DFT results

Calculations on tetragonal Zr₂AuCd (P4mm) with PBEsol yield a density of electronic states g(E) within roughly 0.2 eV on either side of the Fermi level of 0.422 states/eV per atom, an average electron speed at the Fermi level of 4.568 10⁵ m/s, a Voigt–Reuss–Hill shear modulus of 44.93 GPa, a Young's modulus (Voigt–Reuss–Hill average) of 120.0 GPa, a c11 of 155.2 GPa and a c12 of 115.5 GPa.
With EV93, we obtain for cubic BaY₂O₄ (Fd-3m) a directionally averaged hole effective mass (harmonic mean) of 1.511 m₀.
Calculations on Nb5VMo2 (C2) with HSE06 yield an E_f of -0.06 eV per atom.
Calculations on monoclinic Cs₂Li₃I₅ (C2/m) (at 4 GPa) with PBEsol yield an a of 15.74 Å, a lattice constant b of 4.333 Å, a length of lattice vector c of 9.906 Å, a theoretical density of 4.985 g/cm3, an average nearest-neighbour interatomic distance of 2.814 Å and a shortest center-to-vertex distance in the Li coordination polyhedron of 2.593 Å. In experiments on Cs2Li3I5 (C2/m), a = 16.668, b = 4.721, c = 10.987 Å (on the paper's own axes).
With r2SCAN, we obtain for trigonal KMgBiBr₆ (P312) a min. optical phonon freq. at Γ (imag. as negative) of 27.40 cm-1.
Calculations on hexagonal HfNbAsP (P-6m2) with HSE06 yield a theoretical energy band gap of 0.00 eV.
Calculations on ZrZnGa2 (P4/mmm) with optB88-vdW yield a V/N of 16.9 A^3/atom.
With MS-B86bl, we obtain for tetragonal Ir₅Pt (P4/mmm) a V/N of 14.1 A^3/atom.
With PBEsol, we obtain for rhombohedral ScInN₂ (R-3m) a theoretical energy band gap of 1.86 eV.
Calculations on PbGe7 (P-4m2) with optB86b-vdW (remark: without LO-TO splitting) yield a maximum zone-center phonon frequency (no LO-TO splitting) of 257 cm-1.
With LDA, we obtain for orthorhombic LuSeF (Cmcm) (remark: doubtful: it includes the strain energy of another functional's geometry) an E_f of -2.89 eV per atom.
Calculations on rhombohedral BaTiF₆ (R-3m) (+2.4% uniaxial strain along [11-20], other dimensions held) with PBEsol yield a strain energy E_s of 2.086 meV/atom and a uniaxial stress σ (positive in tension) of 1.841 GPa.
With MVS, we obtain for ScBi2SbS6 (P1) (+2.4% uniaxial strain along [001]) a theoretical energy band gap of 2.26 eV.
Calculations on trigonal Ag₂SnSTe₂ (P3m1) with PBEsol (remark: without LO-TO splitting) yield a maximum zone-center phonon frequency (no LO-TO splitting) of 194 cm-1.
With HISS+SOC, we obtain for trigonal Mg₃Pt₂ZnSi₂ (P3m1) a V/N of 16.1 A^3/atom.
Calculations on tetragonal SrAgO₂ (P4/mmm) with r²SCAN+D3(BJ)-ATM yield a V/N of 14.7 A^3/atom.